Computed values

## InGaZnO4 (space group R3m)
PBE results
calculated band-gap energy: 1.08 eV
lab value: InGaZnO4 (R-3m): band gap 3.27 eV (powder, optical gap)

## CuInO2 (space group P4mm, No. 99), external pressure of 4 GPa
PBE+D3(BJ) results
remark: doubtful
calculated band-gap energy: 0.00 eV

## LiZnAs (space group F-43m, No. 216), keeping the LiZnP lattice
B3PW91 results
calculated band-gap energy: 2.06 eV
lab value: unstrained LiZnAs (F-43m): band gap 1.51 eV (300 K, optical absorption edge)

## HfTi3O8 (space group P-4m2, No. 115)
PBE results
calculated band-gap energy: 2.42 eV